Computed values

Compound & Space group & Theory & Remark & Energy of formation [eV/atom] & observed \\
\hline
IrNi4Si10 & Immm & DFT (PBE) & - & -0.40 & - \\
zinc-blende hafnium mononitride & - & RPBE & doubtful: it includes the strain energy of another functional's geometry & -1.52 & HfN (Fm-3m): formation enthalpy = -369.2 kJ/mol (298.15 K) \\
NaLiY2Te4 & Cm, monoclinic & DFT (PBEsol) & - & -1.28 & - \\
Tm2La5Ni2Cd & P4/mbm, tetragonal & DFT (PBE) & - & -0.21 & - \\
Li4AgBr5 & R-3m, rhombohedral & DFT (PBE) & - & -1.36 & - \\
Pt4SSeTe6 & Pm, monoclinic & r2SCAN+rVV10 & doubtful: it includes the strain energy of another functional's geometry & -0.30 & - \\
Ni2CuSn & P-6m2, hexagonal & r2SCAN meta-GGA & doubtful: it includes the strain energy of another functional's geometry & 0.17 & - \\
WC-type vanadium mononitride & - & AM05 & doubtful: it includes the strain energy of another functional's geometry & -1.31 & VN (Fm-3m): formation enthalpy = -217 kJ/mol (298 K) \\
AgF2 (silver difluoride) & P42/mnm, tetragonal & PBE+D3(BJ) & - & -1.07 & AgF2 (Pbca): formation enthalpy = -360.1 kJ/mol (at 298 K, from a thermochemical table) \\
Mo2RuN3 & P-6m2, hexagonal & r2SCAN meta-GGA & - & -0.11 & - \\
CuAu-ordered Ga0.5Al0.5N & P-4m2, tetragonal & r2SCAN meta-GGA & - & -1.10 & - \\
BaTiTe3 & P63/mmc, hexagonal & SevenNet-l3i5 (machine-learned potential) & - & -1.13 & - \\
Sr2PbTiO6 & P4mm, tetragonal & WC & doubtful: it includes the strain energy of another functional's geometry & -2.43 & - \\
MgZnSn2O6 & R3 & MACE-MPA-0 (machine-learned potential) & - & -1.96 & - \\
ordered PbS0.2Te0.8 & I4/mmm, tetragonal & DFT (PBEsol) & - & -0.38 & - \\
ordered Ta0.5Nb0.5C & P3m1, trigonal & LAK & doubtful: it includes the strain energy of another functional's geometry & -0.54 & - \\
Mg3Pb3S5Se & P3m1 & DFT (PBEsol) & - & -0.94 & - \\
SnPt3SSe7 & Pm, monoclinic & PBE+D3(BJ) & - & -0.38 & - \\
Au4InBi & P-6m2 & PET-OMat-S (machine-learned potential) & - & 0.01 & - \\
TaNbS5 & I4mm & DFT (PBE) & - & -0.52 & - \\
Zr2Rh4AlPb & R-3m, rhombohedral & r2SCAN meta-GGA & - & -0.82 & - \\
HS & F-43m, cubic & PET-OMat-S (machine-learned potential) & doubtful: it includes the strain energy of another functional's geometry & 0.88 & - \\
Al2SiGeO7 & Cm, monoclinic & DFT (PBEsol) & - & -2.64 & - \\
La2Au4AgAl & R-3m & DFT (PBE) & - & -0.63 & - \\